## LuYCo4 (No. 71)
r2SCAN, Reuss's bound at 300 K results
r2SCAN Reuss-averaged bulk modulus at 300 K: 103.7 GPa

## Nb3TeBr4Cl3 (No. 156)
r2SCAN+rVV10 results
density ρ: 4.80 g cm⁻³
E_compound − E_competing phases: 2 meV atom⁻¹
atomization energy per atom: 4.25 eV per atom

## Bi2SbAsO8 (No. 4)
r2SCAN+rVV10 results
density ρ: 8.35 g cm⁻³
E_compound − E_competing phases: 80 meV atom⁻¹
atomization energy per atom: 4.28 eV per atom

## BaPd2Al2 (No. 129)
r²SCAN results
density ρ: 6.23 g cm⁻³
E_compound − E_competing phases: 70 meV atom⁻¹
atomization energy per atom: 4.17 eV per atom
total density of states (TDOS) at E_F: 0.55 per eV per atom

## Cd2Si3Se7S (P1)
r²SCAN results
bulk modulus: 31 GPa

## Cd2SiTe4 (No. 7)
r2SCAN+rVV10 results
heat of formation: -0.3 eV per atom

## NaCaN4 (No. 141)
r²SCAN results
modulus of rigidity: 24 GPa
modulus of elasticity: 63 GPa

## RaLa4Ti4O15 (No. 165)
r²SCAN results
magnetic moment per atom: 0.0 μ_B/atom

## ZrTiO4 (P21)
DD-r2SCANH with spin-orbit coupling results
calculated energy gap: 4.5 eV
observed: ZrTiO4 (alloy, Pbcn): band gap 3.65 eV (diffuse reflectance at room temperature)

## scandium tantalate (ScTaO4) (No. 14)
r2SCAN, of the electrons alone, at long wavelengths results
birefringence: 0.123
refractive index n: 2.203

## Tl3HgO4 (Pm-3m)
r²SCAN results
magnetic moment per atom: 0.0 μ_B/atom

## 1T-hafnium disulfide
G₀W₀@r2SCAN (with r2SCAN's spin-orbit coupling added) results
calculated G0W0+SOC direct band gap: 3.06 eV
calculated E_g,dir − E_g (G0W0+SOC): 0.85 eV

## Zr3TiNb4O12N4 (No. 8)
HSE06 results
calculated fundamental gap including spin–orbit effects: 2.45 eV
density ρ: 4.96 g cm⁻³
E_compound − E_competing phases: 58 meV atom⁻¹

## gallium oxyhydroxide (GaO(OH)) (No. 31)
HSE06 results
n-type DOS effective mass m_d* at the HSE06 level: 0.40 m0
HSE06 conduction-band complexity factor: 1
m_e* (HSE06, lightest direction): 0.33 m0
HSE06 electron effective mass along the heaviest direction: 0.51 m0
assured HSE06 conduction-band complexity factor: 1
assured electron density-of-states effective mass (HSE06): 0.40 m0

## potassium aurate (KAuO2) (No. 47), (010) face
r²SCAN results
specific surface energy: 0.5 J m⁻²

## SnWO4 (P-1)
r2SCAN+rVV10 results
average volume per atom: 15 Å^3/atom
observed: SnWO4 (Pnna): volume 13.65 Å³/atom (diffraction)

## Rb2WO3(TeO3) (No. 160), (01-12) face
r²SCAN results
specific surface energy: 0.3 J m⁻²

## Ca3Al6N8 (No. 55)
Meep, on r2SCAN with the gap of HSE06 results
wire-grid polarizer extinction ratio at 193 nm: 31.6 dB
TM transmittance of the wire-grid polarizer at 193 nm: 23 %

## KZnAlS3 (No. 9)
TASK results
calculated min. direct gap minus E_g (TASK mGGA): 0.06 eV

## lead(II) oxide (PbO) (No. 129)
r2SCAN with the gap of HSE06, with independent particles results
Im(ñ) of the film at 248 nm: 2.05
Re(ñ) of the film at 248 nm: 2.92

## Ca3MgO (No. 221)
r²SCAN results
magnetic moment per atom: 0.0 μ_B/atom

## K2GeSe2 (P21/m)
r2SCAN+rVV10 results
magnetic moment per atom: 0.0 μ_B/atom

## NaBiSe2 (C2/c)
r2SCAN+rVV10, without spin-orbit coupling, averaged at 300 K, over all directions results
⟨m_h*⟩: 0.32 m0

## RhIrB2 (No. 187)
r²SCAN results
average volume per atom: 10 Å^3/atom